PBEsol predicts that La3BiO6 (R-3) (temperature: 300) has a lattice thermal conductivity in its best direction at 300 K by the Boltzmann equation in PBEsol of 2.76 W/(m K), a mean lattice thermal conductivity with one isotope of each element at 300 K by the Boltzmann equation in PBEsol of 2.63 W/(m K), a share of the heat-carrying phonons' scattering that is by four-phonon collisions at 300 K by the Boltzmann equation in PBEsol of 11.6 %, a free path beyond which half of the heat is carried at 300 K by the Boltzmann equation in PBEsol of 33.4 nm, a lattice thermal conductivity along a at 300 K by the Boltzmann equation in PBEsol of 2.76 W/(m K) and a lattice thermal conductivity along b at 300 K by the Boltzmann equation in PBEsol of 2.76 W/(m K).
PBEsol predicts that Sr3Ge2P4 (P21/c) (temperature: 300) has a lattice thermal conductivity in its best direction at 300 K by the Boltzmann equation in PBEsol of 4.34 W/(m K), a mean lattice thermal conductivity with one isotope of each element at 300 K by the Boltzmann equation in PBEsol of 3.84 W/(m K), a share of the heat-carrying phonons' scattering that is by four-phonon collisions at 300 K by the Boltzmann equation in PBEsol of 4.6 %, a free path beyond which half of the heat is carried at 300 K by the Boltzmann equation in PBEsol of 56.7 nm, a lattice thermal conductivity along a at 300 K by the Boltzmann equation in PBEsol of 3.76 W/(m K) and a lattice thermal conductivity along b at 300 K by the Boltzmann equation in PBEsol of 3.40 W/(m K).
PBEsol gives double perovskite Ba2NiMoO6 (temperature: 300) (remark: without scattering by spins) a lattice thermal conductivity in its best direction at 300 K by the Boltzmann equation in PBEsol of 6.05 W/(m K), a mean lattice thermal conductivity with one isotope of each element at 300 K by the Boltzmann equation in PBEsol of 6.15 W/(m K), a lattice thermal conductivity along a at 300 K by the Boltzmann equation in PBEsol of 6.05 W/(m K), a lattice thermal conductivity along b at 300 K by the Boltzmann equation in PBEsol of 6.05 W/(m K) and a lattice thermal conductivity along c at 300 K by the Boltzmann equation in PBEsol of 6.05 W/(m K).
PBEsol predicts that BaMg2P2 (P-3m1) (temperature: 300) has a lattice thermal conductivity in its best direction at 300 K by the Boltzmann equation in PBEsol of 6.22 W/(m K), a mean lattice thermal conductivity with one isotope of each element at 300 K by the Boltzmann equation in PBEsol of 5.85 W/(m K), a share of the heat-carrying phonons' scattering that is by four-phonon collisions at 300 K by the Boltzmann equation in PBEsol of 4.0 %, a free path beyond which half of the heat is carried at 300 K by the Boltzmann equation in PBEsol of 50.8 nm, a lattice thermal conductivity along a at 300 K by the Boltzmann equation in PBEsol of 6.22 W/(m K) and a lattice thermal conductivity along b at 300 K by the Boltzmann equation in PBEsol of 6.22 W/(m K).
PBEsol predicts that Al2SiTe (I-42d) (temperature: 300) has a lattice thermal conductivity in its best direction at 300 K by the Boltzmann equation in PBEsol of 14.26 W/(m K), a mean lattice thermal conductivity with one isotope of each element at 300 K by the Boltzmann equation in PBEsol of 14.00 W/(m K), a share of the heat-carrying phonons' scattering that is by four-phonon collisions at 300 K by the Boltzmann equation in PBEsol of 11.4 %, a free path beyond which half of the heat is carried at 300 K by the Boltzmann equation in PBEsol of 212.1 nm, a lattice thermal conductivity along a at 300 K by the Boltzmann equation in PBEsol of 14.26 W/(m K) and a lattice thermal conductivity along b at 300 K by the Boltzmann equation in PBEsol of 14.26 W/(m K).
PBEsol gives double perovskite Sr2CaUO6 (temperature: 300) a lattice thermal conductivity in its best direction at 300 K by the Boltzmann equation in PBEsol of 2.92 W/(m K), a mean lattice thermal conductivity with one isotope of each element at 300 K by the Boltzmann equation in PBEsol of 2.66 W/(m K), a share of the heat-carrying phonons' scattering that is by four-phonon collisions at 300 K by the Boltzmann equation in PBEsol of 14.2 %, a free path beyond which half of the heat is carried at 300 K by the Boltzmann equation in PBEsol of 37.5 nm, a lattice thermal conductivity along a at 300 K by the Boltzmann equation in PBEsol of 2.87 W/(m K) and a lattice thermal conductivity along b at 300 K by the Boltzmann equation in PBEsol of 2.47 W/(m K).
PBEsol gives orthorhombic MgSiN2 (temperature: 300, grain: 1000) a lattice thermal conductivity in its best direction at 300 K by the Boltzmann equation in PBEsol of 55.16 W/(m K), a mean lattice thermal conductivity with one isotope of each element at 300 K by the Boltzmann equation in PBEsol of 54.84 W/(m K), a share of the heat-carrying phonons' scattering that is by four-phonon collisions at 300 K by the Boltzmann equation in PBEsol of 2.3 %, a free path beyond which half of the heat is carried at 300 K by the Boltzmann equation in PBEsol of 194.9 nm, a lattice thermal conductivity along a at 300 K by the Boltzmann equation in PBEsol of 47.96 W/(m K) and a lattice thermal conductivity along b at 300 K by the Boltzmann equation in PBEsol of 55.16 W/(m K). Measurements on it find a thermal conductivity of 23 W/(m K) (polycrystal, 300 K).
PBEsol predicts that Mg2ZnN2 (I4/mmm) (temperature: 300, grain: 20) has a lattice thermal conductivity in its best direction at 300 K by the Boltzmann equation in PBEsol of 19.42 W/(m K), a mean lattice thermal conductivity with one isotope of each element at 300 K by the Boltzmann equation in PBEsol of 17.78 W/(m K), a share of the heat-carrying phonons' scattering that is by four-phonon collisions at 300 K by the Boltzmann equation in PBEsol of 7.2 %, a free path beyond which half of the heat is carried at 300 K by the Boltzmann equation in PBEsol of 32.4 nm, a lattice thermal conductivity along a at 300 K by the Boltzmann equation in PBEsol of 15.36 W/(m K) and a lattice thermal conductivity along b at 300 K by the Boltzmann equation in PBEsol of 15.36 W/(m K).
PBEsol predicts that BaCu2O2 (I41/amd) (temperature: 300) has a lattice thermal conductivity in its best direction at 300 K by the Boltzmann equation in PBEsol of 2.25 W/(m K), a mean lattice thermal conductivity with one isotope of each element at 300 K by the Boltzmann equation in PBEsol of 2.10 W/(m K), a share of the heat-carrying phonons' scattering that is by four-phonon collisions at 300 K by the Boltzmann equation in PBEsol of 21.8 %, a free path beyond which half of the heat is carried at 300 K by the Boltzmann equation in PBEsol of 7.8 nm, a lattice thermal conductivity along a at 300 K by the Boltzmann equation in PBEsol of 2.25 W/(m K) and a lattice thermal conductivity along b at 300 K by the Boltzmann equation in PBEsol of 2.25 W/(m K).
PBEsol predicts that NdBiO3 (R3c) (temperature: 300) has a lattice thermal conductivity in its best direction at 300 K by the Boltzmann equation in PBEsol of 2.94 W/(m K), a mean lattice thermal conductivity with one isotope of each element at 300 K by the Boltzmann equation in PBEsol of 2.84 W/(m K), a share of the heat-carrying phonons' scattering that is by four-phonon collisions at 300 K by the Boltzmann equation in PBEsol of 12.0 %, a free path beyond which half of the heat is carried at 300 K by the Boltzmann equation in PBEsol of 18.1 nm, a lattice thermal conductivity along a at 300 K by the Boltzmann equation in PBEsol of 2.94 W/(m K) and a lattice thermal conductivity along b at 300 K by the Boltzmann equation in PBEsol of 2.94 W/(m K).
PBEsol predicts that ZnBe2Te3 (Cc) (temperature: 300) has a lattice thermal conductivity in its best direction at 300 K by the Boltzmann equation in PBEsol of 19.81 W/(m K), a mean lattice thermal conductivity with one isotope of each element at 300 K by the Boltzmann equation in PBEsol of 19.74 W/(m K), a share of the heat-carrying phonons' scattering that is by four-phonon collisions at 300 K by the Boltzmann equation in PBEsol of 9.0 %, a free path beyond which half of the heat is carried at 300 K by the Boltzmann equation in PBEsol of 295.7 nm, a lattice thermal conductivity along a at 300 K by the Boltzmann equation in PBEsol of 19.05 W/(m K) and a lattice thermal conductivity along b at 300 K by the Boltzmann equation in PBEsol of 16.88 W/(m K).
PBEsol predicts that Hf2InN (P63/mmc) (temperature: 300, grain: 20) (remark: without scattering by electrons; metallic, and in good metals electrons carry most of the heat; the lattice part leaves out scattering by electrons, so may be too high) has a lattice thermal conductivity in its best direction at 300 K by the Boltzmann equation in PBEsol of 25.10 W/(m K), a mean lattice thermal conductivity with one isotope of each element at 300 K by the Boltzmann equation in PBEsol of 21.56 W/(m K), a lattice thermal conductivity along a at 300 K by the Boltzmann equation in PBEsol of 25.10 W/(m K), a lattice thermal conductivity along b at 300 K by the Boltzmann equation in PBEsol of 25.10 W/(m K) and a lattice thermal conductivity along c at 300 K by the Boltzmann equation in PBEsol of 10.95 W/(m K).
PBEsol predicts that zinc-blende MgSe (F-43m) (temperature: 300) has a lattice thermal conductivity in its best direction at 300 K by the Boltzmann equation in PBEsol of 18.25 W/(m K), a mean lattice thermal conductivity with one isotope of each element at 300 K by the Boltzmann equation in PBEsol of 19.54 W/(m K), a share of the heat-carrying phonons' scattering that is by four-phonon collisions at 300 K by the Boltzmann equation in PBEsol of 18.0 %, a free path beyond which half of the heat is carried at 300 K by the Boltzmann equation in PBEsol of 67.0 nm, a lattice thermal conductivity along a at 300 K by the Boltzmann equation in PBEsol of 18.25 W/(m K) and a lattice thermal conductivity along b at 300 K by the Boltzmann equation in PBEsol of 18.25 W/(m K).
PBEsol gives clinopyroxene MgGeO3 (C2/c) (temperature: 300) a lattice thermal conductivity in its best direction at 300 K by the Boltzmann equation in PBEsol of 15.88 W/(m K), a mean lattice thermal conductivity with one isotope of each element at 300 K by the Boltzmann equation in PBEsol of 11.49 W/(m K), a share of the heat-carrying phonons' scattering that is by four-phonon collisions at 300 K by the Boltzmann equation in PBEsol of 3.9 %, a free path beyond which half of the heat is carried at 300 K by the Boltzmann equation in PBEsol of 68.4 nm, a lattice thermal conductivity along a at 300 K by the Boltzmann equation in PBEsol of 9.50 W/(m K) and a lattice thermal conductivity along b at 300 K by the Boltzmann equation in PBEsol of 8.70 W/(m K).
PBEsol predicts that OsSn (P213) (temperature: 300) has a lattice thermal conductivity in its best direction at 300 K by the Boltzmann equation in PBEsol of 2.49 W/(m K), a mean lattice thermal conductivity with one isotope of each element at 300 K by the Boltzmann equation in PBEsol of 2.51 W/(m K), a share of the heat-carrying phonons' scattering that is by four-phonon collisions at 300 K by the Boltzmann equation in PBEsol of 4.4 %, a free path beyond which half of the heat is carried at 300 K by the Boltzmann equation in PBEsol of 13.9 nm, a lattice thermal conductivity along a at 300 K by the Boltzmann equation in PBEsol of 2.49 W/(m K) and a lattice thermal conductivity along b at 300 K by the Boltzmann equation in PBEsol of 2.49 W/(m K).
PBEsol gives orthorhombic perovskite SrZrO3 (Pnma) (temperature: 300) a lattice thermal conductivity in its best direction at 300 K by the Boltzmann equation in PBEsol of 3.64 W/(m K), a mean lattice thermal conductivity with one isotope of each element at 300 K by the Boltzmann equation in PBEsol of 3.51 W/(m K), a share of the heat-carrying phonons' scattering that is by four-phonon collisions at 300 K by the Boltzmann equation in PBEsol of 11.1 %, a free path beyond which half of the heat is carried at 300 K by the Boltzmann equation in PBEsol of 20.3 nm, a lattice thermal conductivity along a at 300 K by the Boltzmann equation in PBEsol of 3.42 W/(m K) and a lattice thermal conductivity along b at 300 K by the Boltzmann equation in PBEsol of 3.64 W/(m K). Experimentally, it has a thermal conductivity of 0.0226 W/(cm K) (ceramic, 298.2 K, 88% dense).
PBEsol predicts that Li4Sr2MgSi2N6 (C2/m) (temperature: 300) has a lattice thermal conductivity in its best direction at 300 K by the Boltzmann equation in PBEsol of 4.23 W/(m K), a mean lattice thermal conductivity with one isotope of each element at 300 K by the Boltzmann equation in PBEsol of 3.24 W/(m K), a share of the heat-carrying phonons' scattering that is by four-phonon collisions at 300 K by the Boltzmann equation in PBEsol of 9.0 %, a free path beyond which half of the heat is carried at 300 K by the Boltzmann equation in PBEsol of 17.8 nm, a lattice thermal conductivity along a at 300 K by the Boltzmann equation in PBEsol of 3.32 W/(m K) and a lattice thermal conductivity along b at 300 K by the Boltzmann equation in PBEsol of 2.83 W/(m K).
PBEsol predicts that CsCuO2 (Cmcm) (temperature: 300) has a lattice thermal conductivity in its best direction at 300 K by the Boltzmann equation in PBEsol of 9.08 W/(m K), a mean lattice thermal conductivity with one isotope of each element at 300 K by the Boltzmann equation in PBEsol of 3.76 W/(m K), a share of the heat-carrying phonons' scattering that is by four-phonon collisions at 300 K by the Boltzmann equation in PBEsol of 21.5 %, a free path beyond which half of the heat is carried at 300 K by the Boltzmann equation in PBEsol of 6.3 nm, a lattice thermal conductivity along a at 300 K by the Boltzmann equation in PBEsol of 0.95 W/(m K) and a lattice thermal conductivity along b at 300 K by the Boltzmann equation in PBEsol of 1.07 W/(m K).
PBEsol gives chalcopyrite MgSiAs2 (I-42d) (temperature: 300) a lattice thermal conductivity in its best direction at 300 K by the Boltzmann equation in PBEsol of 11.78 W/(m K), a mean lattice thermal conductivity with one isotope of each element at 300 K by the Boltzmann equation in PBEsol of 11.60 W/(m K), a share of the heat-carrying phonons' scattering that is by four-phonon collisions at 300 K by the Boltzmann equation in PBEsol of 12.6 %, a free path beyond which half of the heat is carried at 300 K by the Boltzmann equation in PBEsol of 133.5 nm, a lattice thermal conductivity along a at 300 K by the Boltzmann equation in PBEsol of 11.78 W/(m K) and a lattice thermal conductivity along b at 300 K by the Boltzmann equation in PBEsol of 11.78 W/(m K).
PBEsol gives Zn2AsI (I-42d) (temperature: 300) a lattice thermal conductivity in its best direction at 300 K by the Boltzmann equation in PBEsol of 1.56 W/(m K), a mean lattice thermal conductivity with one isotope of each element at 300 K by the Boltzmann equation in PBEsol of 1.47 W/(m K), a share of the heat-carrying phonons' scattering that is by four-phonon collisions at 300 K by the Boltzmann equation in PBEsol of 20.4 %, a free path beyond which half of the heat is carried at 300 K by the Boltzmann equation in PBEsol of 24.0 nm, a lattice thermal conductivity along a at 300 K by the Boltzmann equation in PBEsol of 1.41 W/(m K) and a lattice thermal conductivity along b at 300 K by the Boltzmann equation in PBEsol of 1.41 W/(m K).
PBEsol predicts that ZnPt3O6 (Cmmm) (temperature: 300) has a lattice thermal conductivity in its best direction at 300 K by the Boltzmann equation in PBEsol of 29.93 W/(m K), a mean lattice thermal conductivity with one isotope of each element at 300 K by the Boltzmann equation in PBEsol of 24.07 W/(m K), a share of the heat-carrying phonons' scattering that is by four-phonon collisions at 300 K by the Boltzmann equation in PBEsol of 10.4 %, a free path beyond which half of the heat is carried at 300 K by the Boltzmann equation in PBEsol of 110.6 nm, a lattice thermal conductivity along a at 300 K by the Boltzmann equation in PBEsol of 23.16 W/(m K) and a lattice thermal conductivity along b at 300 K by the Boltzmann equation in PBEsol of 17.88 W/(m K).
PBEsol predicts that Sc4Ga2O (Fd-3m) (temperature: 300, grain: 20) (remark: without scattering by electrons; metallic, and in good metals electrons carry most of the heat; the lattice part leaves out scattering by electrons, so may be too high) has a lattice thermal conductivity in its best direction at 300 K by the Boltzmann equation in PBEsol of 2.27 W/(m K), a mean lattice thermal conductivity with one isotope of each element at 300 K by the Boltzmann equation in PBEsol of 2.27 W/(m K), a lattice thermal conductivity along a at 300 K by the Boltzmann equation in PBEsol of 2.27 W/(m K), a lattice thermal conductivity along b at 300 K by the Boltzmann equation in PBEsol of 2.27 W/(m K) and a lattice thermal conductivity along c at 300 K by the Boltzmann equation in PBEsol of 2.27 W/(m K).
PBEsol gives BiSc(PO4)2 (I-4m2) (temperature: 300, grain: 20) a lattice thermal conductivity in its best direction at 300 K by the Boltzmann equation in PBEsol of 3.97 W/(m K), a mean lattice thermal conductivity with one isotope of each element at 300 K by the Boltzmann equation in PBEsol of 3.13 W/(m K), a share of the heat-carrying phonons' scattering that is by four-phonon collisions at 300 K by the Boltzmann equation in PBEsol of 11.1 %, a free path beyond which half of the heat is carried at 300 K by the Boltzmann equation in PBEsol of 10.5 nm, a lattice thermal conductivity along a at 300 K by the Boltzmann equation in PBEsol of 2.70 W/(m K) and a lattice thermal conductivity along b at 300 K by the Boltzmann equation in PBEsol of 2.70 W/(m K).
PBEsol gives YScO3 (Pnma) (temperature: 300) a lattice thermal conductivity in its best direction at 300 K by the Boltzmann equation in PBEsol of 3.05 W/(m K), a mean lattice thermal conductivity with one isotope of each element at 300 K by the Boltzmann equation in PBEsol of 3.04 W/(m K), a share of the heat-carrying phonons' scattering that is by four-phonon collisions at 300 K by the Boltzmann equation in PBEsol of 19.4 %, a free path beyond which half of the heat is carried at 300 K by the Boltzmann equation in PBEsol of 17.7 nm, a lattice thermal conductivity along a at 300 K by the Boltzmann equation in PBEsol of 3.04 W/(m K) and a lattice thermal conductivity along b at 300 K by the Boltzmann equation in PBEsol of 3.05 W/(m K). As measured, YScO3 (cubic sesquioxide, Ia-3) has a thermal conductivity of 4.1 W/(m K) (single crystal, undoped).
PBEsol predicts that BaTi4O9 (Pmmn) (temperature: 300) has a lattice thermal conductivity in its best direction at 300 K by the Boltzmann equation in PBEsol of 2.85 W/(m K), a mean lattice thermal conductivity with one isotope of each element at 300 K by the Boltzmann equation in PBEsol of 1.91 W/(m K), a share of the heat-carrying phonons' scattering that is by four-phonon collisions at 300 K by the Boltzmann equation in PBEsol of 12.4 %, a free path beyond which half of the heat is carried at 300 K by the Boltzmann equation in PBEsol of 1.3 nm, a lattice thermal conductivity along a at 300 K by the Boltzmann equation in PBEsol of 2.85 W/(m K) and a lattice thermal conductivity along b at 300 K by the Boltzmann equation in PBEsol of 1.27 W/(m K). In experiments on BaTi4O9 (Pmmn), the thermal conductivity is 0.02 W/(cm K) (ceramic, 298 K).
PBEsol predicts that SrTa2O6 (Pnma) (temperature: 300) has a lattice thermal conductivity in its best direction at 300 K by the Boltzmann equation in PBEsol of 7.75 W/(m K), a mean lattice thermal conductivity with one isotope of each element at 300 K by the Boltzmann equation in PBEsol of 4.96 W/(m K), a share of the heat-carrying phonons' scattering that is by four-phonon collisions at 300 K by the Boltzmann equation in PBEsol of 5.3 %, a free path beyond which half of the heat is carried at 300 K by the Boltzmann equation in PBEsol of 19.8 nm, a lattice thermal conductivity along a at 300 K by the Boltzmann equation in PBEsol of 3.57 W/(m K) and a lattice thermal conductivity along b at 300 K by the Boltzmann equation in PBEsol of 7.75 W/(m K).
PBEsol predicts that HfSiO4 (I41/amd) (temperature: 300) has a lattice thermal conductivity in its best direction at 300 K by the Boltzmann equation in PBEsol of 20.92 W/(m K), a mean lattice thermal conductivity with one isotope of each element at 300 K by the Boltzmann equation in PBEsol of 19.59 W/(m K), a share of the heat-carrying phonons' scattering that is by four-phonon collisions at 300 K by the Boltzmann equation in PBEsol of 3.5 %, a free path beyond which half of the heat is carried at 300 K by the Boltzmann equation in PBEsol of 87.6 nm, a lattice thermal conductivity along a at 300 K by the Boltzmann equation in PBEsol of 18.75 W/(m K) and a lattice thermal conductivity along b at 300 K by the Boltzmann equation in PBEsol of 18.75 W/(m K). Experimentally, it has a thermal conductivity of 13.3 W/(m K) (polycrystal, 97.6% dense, 303 K, laser flash and hot disk).
PBEsol predicts that Y4Zr3O12 (P-1) (temperature: 300, grain: 20) has a lattice thermal conductivity in its best direction at 300 K by the Boltzmann equation in PBEsol of 6.90 W/(m K), a mean lattice thermal conductivity with one isotope of each element at 300 K by the Boltzmann equation in PBEsol of 5.90 W/(m K), a share of the heat-carrying phonons' scattering that is by four-phonon collisions at 300 K by the Boltzmann equation in PBEsol of 3.9 %, a free path beyond which half of the heat is carried at 300 K by the Boltzmann equation in PBEsol of 50.9 nm, a lattice thermal conductivity along a at 300 K by the Boltzmann equation in PBEsol of 5.85 W/(m K) and a lattice thermal conductivity along b at 300 K by the Boltzmann equation in PBEsol of 6.72 W/(m K).
PBEsol gives CuIn5Se4S4 (P-42m) (temperature: 300) a lattice thermal conductivity in its best direction at 300 K by the Boltzmann equation in PBEsol of 3.62 W/(m K), a mean lattice thermal conductivity with one isotope of each element at 300 K by the Boltzmann equation in PBEsol of 3.40 W/(m K), a share of the heat-carrying phonons' scattering that is by four-phonon collisions at 300 K by the Boltzmann equation in PBEsol of 19.4 %, a free path beyond which half of the heat is carried at 300 K by the Boltzmann equation in PBEsol of 55.1 nm, a lattice thermal conductivity along a at 300 K by the Boltzmann equation in PBEsol of 3.62 W/(m K) and a lattice thermal conductivity along b at 300 K by the Boltzmann equation in PBEsol of 3.62 W/(m K).
PBEsol gives ilmenite MgSnO3 (temperature: 300, grain: 20) a lattice thermal conductivity in its best direction at 300 K by the Boltzmann equation in PBEsol of 12.73 W/(m K), a mean lattice thermal conductivity with one isotope of each element at 300 K by the Boltzmann equation in PBEsol of 12.70 W/(m K), a share of the heat-carrying phonons' scattering that is by four-phonon collisions at 300 K by the Boltzmann equation in PBEsol of 4.0 %, a free path beyond which half of the heat is carried at 300 K by the Boltzmann equation in PBEsol of 87.0 nm, a lattice thermal conductivity along a at 300 K by the Boltzmann equation in PBEsol of 12.73 W/(m K) and a lattice thermal conductivity along b at 300 K by the Boltzmann equation in PBEsol of 12.73 W/(m K). Measurements on MgSnO3 (phase not stated) find a thermal conductivity of 7.61 W/(m K) (317.3 K, bulk density 5.18 g/cm3, water absorption 0.26%).
PBEsol predicts that Cd4Se3S (Pmn21) (temperature: 300) has a lattice thermal conductivity in its best direction at 300 K by the Boltzmann equation in PBEsol of 6.84 W/(m K), a mean lattice thermal conductivity with one isotope of each element at 300 K by the Boltzmann equation in PBEsol of 6.31 W/(m K), a share of the heat-carrying phonons' scattering that is by four-phonon collisions at 300 K by the Boltzmann equation in PBEsol of 42.0 %, a free path beyond which half of the heat is carried at 300 K by the Boltzmann equation in PBEsol of 251.7 nm, a lattice thermal conductivity along a at 300 K by the Boltzmann equation in PBEsol of 5.67 W/(m K) and a lattice thermal conductivity along b at 300 K by the Boltzmann equation in PBEsol of 6.12 W/(m K).
PBEsol gives rhombohedral BiFeO3 (R3c) (temperature: 300) (remark: without scattering by spins) a lattice thermal conductivity in its best direction at 300 K by the Boltzmann equation in PBEsol of 3.95 W/(m K), a mean lattice thermal conductivity with one isotope of each element at 300 K by the Boltzmann equation in PBEsol of 3.92 W/(m K), a lattice thermal conductivity along a at 300 K by the Boltzmann equation in PBEsol of 3.95 W/(m K), a lattice thermal conductivity along b at 300 K by the Boltzmann equation in PBEsol of 3.95 W/(m K) and a lattice thermal conductivity along c at 300 K by the Boltzmann equation in PBEsol of 3.85 W/(m K). Measurements on it find a thermal conductivity of 2.17 W/(m K) (295 K, optothermal Raman thermometry).